Calculated properties

When alpha-FeP4 in P21/c (single point on the r2SCAN geometry) is calculated with G0W0@r2SCAN, the calculated bandgap energy is 1.28 eV. Experimentally, it has a band gap of 0.32 eV (monoclinic, 300 K, thermal gap, twice the resistivity activation energy, resistivity vs temperature). When chalcopyrite AlAgSe2 (single point on the r2SCAN geometry) is calculated with DD-RSH-CAM with spin-orbit coupling, the calculated bandgap energy is 2.85 eV. In experiments on it, the band gap is 2.55 eV (chalcopyrite). We ran BLYP on monoclinic Sn5Cu6 and found that its G_iso is 22.9 GPa, its E (polycrystalline average) is 61.0 GPa, its Poisson's ratio of a randomly oriented polycrystal is 0.331, its elastic stiffness coefficient c11 is 95.9 GPa, its elastic stiffness coefficient c12 is 40.9 GPa and its elastic stiffness coefficient c13 is 45.1 GPa. Experiment gives Sn5Cu6 (C2/c) a shear modulus of 35.9 GPa (ultrasonic pulse-echo), a Young's modulus of 112.3 GPa (nanoindentation) and a Poisson's ratio of 0.31 (ultrasonic pulse-echo). When MnPb2O4 in P-421c is calculated with HSEsol, the unit cell dimension a is 12.735 angstrom and the c-axis length is 5.063 angstrom. In the lab, MnPb2O4 (P-421c) shows a = 12.773, c = 5.142 Å (diffraction). We ran HSE06+D3 on MnSiO3 clinopyroxene (remark: D3 may have made this false) and found that its calculated bandgap energy is 4.26 eV. We ran rVV10 on AlB2-type MnB2 and found that its mean atomic volume is 7.7 Å³ per atom. When MnB2 (P6/mmm) is measured, the volume is 7.93 Å³/atom (diffraction). We ran HISS on SnCu2S3 in Cc (single point on the r2SCAN geometry) and found that its calculated smallest direct band-gap energy E_g,dir is 1.02 eV. When tetragonal Mn2Sb in P4/nmm is calculated with DFT-r2SCAN, the cohesive energy (E_c) is 3.17 eV atom⁻¹.